Calculated properties

When rhombohedral NbMoTe<sub>4</sub> in R3m (at 1.5 GPa) is calculated with rev-vdW-DF2, the calculated band gap is 0.00 eV. When Lu4SbSe3 in I4/mmm is calculated with DFT (PBEsol) (remark: without LO-TO splitting), the highest optical phonon frequency at Γ is 208 cm-1. We ran DFT (PBEsol) on Ti2BiAs in R-3m and found that its elastic constant C<sub>13</sub> is 79.11 GPa, its elastic constant C<sub>33</sub> is 151.3 GPa, its elastic constant C<sub>44</sub> is 74.35 GPa, its Poisson's ratio (Voigt–Reuss–Hill average) is 0.288, its aggregate compressional wave velocity V<sub>P</sub> is 4.565 km/s and its polycrystalline transverse sound velocity is 2.489 km/s. We ran HSE06 hybrid DFT on rhombohedral Sr<sub>2</sub>BiSbO<sub>6</sub> in R-3 (at 8 GPa) and found that its change in cell volume is -5.242 %. We ran HSE06+D3(BJ) on monoclinic HfZrTiTe<sub>6</sub> in Cm (-1% uniaxial strain along [010]) and found that its calculated band gap is 0.00 eV. We ran r2SCAN meta-GGA on Mn2Pd4InSb in R-3m and found that its net magnetic moment μ is 1.12 μB per atom. When Ti4SnSb in P-6m2 is calculated with PBEsol+DMFT, the maximum dynamically screened moment of a d shell in the paramagnetic state is 0.310 Bohr magnetons, the highest instantaneous on-site magnetic moment of the d electrons is 1.704 Bohr magnetons and the quasi-particle mass in units of the bare band mass is 1.323. When tetragonal TaVGe in I4/mmm is calculated with WC, the density of states N(E) averaged over approximately E<sub>F</sub> ± 0.2 eV is 0.601 states/eV per atom. We ran DFT (PBEsol) on Hf<sub>2</sub>CS MAX phase and found that its volume is 14.4 Å3/atom. We ran DFT (PBEsol) on rhombohedral TaV<sub>2</sub>MoO<sub>6</sub> in R3 (+0.8% biaxial strain in the (0001) plane) and found that its calculated band gap is 0.00 eV. When Cu2TiSe2Te in Imm2 is calculated with DFT (PBEsol), the volume is 22.7 Å3/atom. When LaSn2BiO6 in R-3 (+0.5% uniaxial strain along [11-20]) is calculated with DFT (PBEsol) (remark: doubtful), the hole effective mass m<sub>h</sub>* harmonically averaged over directions is 1.786 m_e. We ran r2SCAN+D3(BJ) on triclinic C<sub>8</sub>H<sub>7</sub>IO<sub>2</sub>Ru in P-1 and found that its volume is 12.6 Å3/atom. In the lab, C8H7IO2Ru (P-1) shows a volume of 12.93 Å³/atom (150 K, diffraction). When monoclinic Hf<sub>2</sub>NbTe<sub>6</sub> in C2/m is calculated with r2SCAN+D3(BJ), the density of states N(E) averaged over approximately E<sub>F</sub> ± 0.2 eV is 0.487 states/eV per atom. When tetragonal MgSnSb<sub>2</sub> in I-42d is calculated with BEEF-vdW, the formation enthalpy is -0.14 eV atom⁻¹. We ran r2SCAN meta-GGA on tetragonal ScPd<sub>2</sub>Ni in P4/mmm (spins alternating (110) planes) and found that its net magnetic moment μ is 0.00 μB per atom.